Q: What does SevenNet-0 (machine-learned potential) give for Mg2La3In intermetallic (P4/mmm, no. 123) (remark: without LO-TO splitting)?
A: The ω_max(Γ) is 149 cm-1.

Task: estimate the PBEsol result for Pd3AgCu2 intermetallic (P-3m1, no. 164) (under +3.6% shear between [11-20] and [0001]) (remark: without LO-TO splitting).
Answer: ω_max(Γ) 255 cm-1

Task: estimate the r2SCAN+D3(BJ) result for 2H-chromium disulfide (under +3.6% shear between [11-20] and [0001]).
Answer: energy difference ΔE with respect to the unstrained lattice 0.520 meV per atom and shear stress 0.262 GPa

Q: What does PBEsol give for SrAgSn intermetallic (P6_3/mmc, no. 194)?
A: The calculated band-gap energy is 0.00 eV.

Q: What does PBEsol give for HfTa3CN3 (P3m1)?
A: The elastic stiffness coefficient c33 is 615.9 GPa, the elastic stiffness coefficient c44 is 148.2 GPa, the Poisson's ratio (Hill) is 0.269, the polycrystalline longitudinal sound velocity is 6.203 km s⁻¹, the transverse acoustic velocity v_T in polycrystalline form is 3.490 km s⁻¹ and the Debye temperature (elastic) is 523.5 K.

Task: estimate the PBEsol result for beryllium tin lead antimonide (Be2SnPbSb4) (I-4, no. 82).
Answer: cell volume per atom 28.1 Å³/atom

Task: estimate the PBEsol result for BeCN2 (I-4m2, no. 119) (at 2.5 GPa).
Answer: lowest optical phonon frequency at Γ (imaginary shown as negative) 358.2 cm-1

Q: What does r²SCAN give for AsLaTe (P4/nmm, no. 129) (remark: without LO-TO splitting)?
A: The ω_max(Γ) is 161 cm-1.

Task: estimate the HISS result for manganese platinum bromide (MnPtBr6) (R-3, no. 148).
Answer: total magnetic moment per atom 0.00 μB/atom

Task: estimate the HSE06 result for mercury(II) chloride (P3m1, no. 156) (remark: doubtful: it includes the strain energy of another functional's geometry).
Answer: ΔE_f -0.66 eV per atom
Measurements on HgCl2 (orthorhombic, Pnma) find a formation enthalpy of -230.1 kJ/mol, or -0.7949 eV/atom (298 K).

Task: estimate the EAM (force field) result for L12 Pd3Pt (Pm-3m, no. 221) ((001) plane strained biaxially by -3%, remaining dimensions unchanged).
Answer: energy difference ΔE with respect to the unstrained lattice 47.08 meV per atom and average in-plane stress (tensile positive) -18.65 GPa

Task: estimate the PBEsol result for quaternary Heusler MnCoNiSn (F-43m) (-1% biaxial strain in the (001) plane).
Answer: lowest optical phonon frequency at Γ (imaginary shown as negative) 176.2 cm-1

Task: estimate the PBEsol result for MgHgZn3Te5 (R3m).
Answer: m_h* (harmonic average over directions) 0.165 mₑ, G_VRH 18.02 GPa, Young's modulus (Voigt–Reuss–Hill average) 47.64 GPa, elastic stiffness coefficient c11 72.02 GPa and elastic stiffness coefficient c12 31.33 GPa

Q: What does AM05 give for W3Mo5 intermetallic (C2, no. 5) (same cell size and shape as Ta3Mo5)?
A: The calculated band-gap energy is 0.00 eV.

Q: What does PBEsol give for Co2FeGa intermetallic (P4/mmm, no. 123)?
A: The ΔE_f is -0.19 eV per atom.
Experiment gives Co2FeGa (Fm-3m) a formation enthalpy of -103.2 kJ/mol (powder, 298 K, high-temperature direct synthesis calorimetry).

Q: What does PET-OMat-S (machine-learned potential) give for Hf3Ag (P4/mmm)?
A: The G_VRH is 49.09 GPa, the Young's modulus (Voigt–Reuss–Hill average) is 128.1 GPa, the elastic stiffness coefficient c11 is 180.7 GPa, the elastic stiffness coefficient c12 is 56.61 GPa, the elastic stiffness coefficient c13 is 93.81 GPa and the elastic stiffness coefficient c33 is 137.3 GPa.

Task: estimate the PBEsol result for TiAg2Ga intermetallic (P6_3/mmc, no. 194) (remark: without LO-TO splitting).
Answer: ω_max(Γ) 223 cm-1

Q: What does LDA give for cesium sodium selenide (CsNaSe) (P4/nmm, no. 129)?
A: The calculated band-gap energy is 2.15 eV.

Task: estimate the r²SCAN result for sodium lithium bismuth iodide (NaLi2BiI6) (R3, no. 146) ((0001) plane strained biaxially by +3%, remaining dimensions unchanged) (remark: without LO-TO splitting).
Answer: ω_max(Γ) 179 cm-1

Q: What does LDA give for AsGaMg2N4 (Pmn2_1, no. 31)?
A: The calculated band-gap energy is 2.09 eV.

Q: What does LDA give for AlNaSe2SnTe2 (C2, no. 5)?
A: The cell volume per atom is 30.7 Å³/atom.

Task: estimate the HSE06 result for strontium calcium magnesium selenide (SrCaMgSe3) (C2/c, no. 15).
Answer: cell volume per atom 25.9 Å³/atom

Q: What does LDA give for lanthanum yttrium scandium antimonide (LaYSc2Sb2) (Imma, no. 74) (remark: doubtful: it includes the strain energy of another functional's geometry)?
A: The ΔE_f is -0.92 eV per atom.

Task: estimate the RPA@r2SCAN result for scandium ruthenium rhodium boride (ScRuRh2B) (P4/mmm, no. 123).
Answer: ΔE_f -0.60 eV per atom